Computed values

- Sn₃S₅Se in P3m1, trigonal: LDA (remark: doubtful: it includes the strain energy of another functional's geometry) E_form -0.5 eV atom⁻¹
- Pb4SnSe4Te in R3m, (11-20) surface, 8.7 Å film: WC (remark: doubtful: it includes the strain energy of another functional's geometry) E_surf 0.4 J/m2
- low cristobalite (silicon dioxide), (100) facet, 5.1 Å film: PBE ionisation energy 8.5 eV; vs lab value: SiO2 (amorphous): ionisation energy = 9.4 eV
- orthorhombic magnesium silicon nitride, (100) facet, 13.2 Å film: PBE (remark: doubtful: it includes the strain energy of another functional's geometry) E_surf 1.9 J/m2
- wurtzite boron nitride, (11-20) facet, 6.4 Å film: PBEsol ionisation energy 6.5 eV
- Pb₃GeSe₄ in I4/mmm, tetragonal: LDA volume per atom 26 Å3/atom
- AlGaSbAs in Pmm2, orthorhombic: PBE (remark: doubtful: the gap is so narrow that the bands may be crossed or inverted) theoretical VBM–CBM gap 0.1 eV
- InCo3BiS2 in R-3m, Sn substituting for Bi, 1 in 4: LDA (remark: doubtful: it includes the strain energy of another functional's geometry) energy of substitution -0.8 eV
- β-gallium(II) selenide: HSE06@PBE theoretical lowest direct bandgap 1.564 eV; vs lab value: smallest direct gap = 1.97 eV (powder, diffuse reflectance)
- Pd2Si in P31m, neutral H interstitial, 27-atom cell, Si-rich: PBE (remark: doubtful: it includes the strain energy of another functional's geometry) formation energy E_f 0.9 eV
- ZrTiSi₄ in Amm2, orthorhombic, (010) facet, 5.4 Å film: PBEsol theoretical VBM–CBM gap 0.0 eV
- Ga7HgAs8 in Cm, close pair: GFN1-xTB (tight binding) defect pairing energy (negative when pairing is favourable) 0.314 eV
- YAl₂Si₂ in P-3m1, trigonal, (11-20) facet, 8.4 Å film: SevenNet-0 (machine-learned potential) E_surf 0.9 J/m2
- C, N substituting for C in a sheet, 5.56% N: PBE (remark: doubtful: the moment doesn't fit the electron count, so bands are partly filled on this k-mesh) total magnetization of the cell 0.556 Bohr magnetons, maximum site-projected spin moment 0.077 Bohr magnetons
- InN in F-43m: HSE06 theoretical VBM–CBM gap 0.4 eV; vs lab value: band gap = 0.61 eV (zincblende, direct)
- Sc₂GaN₃ in I4/mmm, tetragonal, (001) facet, 19.7 Å film: HSE06 ionisation energy 4.1 eV
- CoWP in Pnma, orthorhombic, (001) facet, 13.5 Å film: PBEsol E_vac − EF 4.4 eV
- lead metagermanate (PbGeO₃) in Pm-3m, cubic: r²SCAN theoretical energy gap between occupied and unoccupied states 0.180 eV
- SbAsTa₂O₈ in Pnn2, orthorhombic: r²SCAN (remark: doubtful: it includes the strain energy of another functional's geometry) mixing energy relative to AsTaO₄ and SbTaO₄ in the Pnna structure -4.075 meV atom⁻¹
- BaPbN₂C₂S₂Cl₂ in Pm, monoclinic: PET-OMat-S (machine-learned potential) (remark: doubtful: it includes the strain energy of another functional's geometry) E_form -0.8 eV atom⁻¹
- cadmium telluride (CdTe): PBEsol lattice parameter a 6.493 angstrom, density 5.825 g/cm3, average nearest-neighbor distance 2.811 angstrom, mean separation ⟨d⟩ between cadmium and its 4 closest neighbors 2.811 angstrom; vs lab value: a = 6.482 Å, density = 5.87 g/cm³ (zincblende)
- bismuth orthovanadate (BiVO₄) in P4/nbm, tetragonal: PBEsol volume per atom 12 Å3/atom; vs lab value: BiVO4 (Pbcn): volume = 13.51 Å³/atom (diffraction)
- MoPI in P6₃mc, hexagonal, Se atom occupying an I lattice site, 12.5% Se: LDA electronic density of states near the Fermi level (within about 0.4 eV) 0.229 states/eV per atom
- phenacite-type germanium(IV) nitride, (0001) facet, 7.7 Å film: PBE ionisation energy 6.0 eV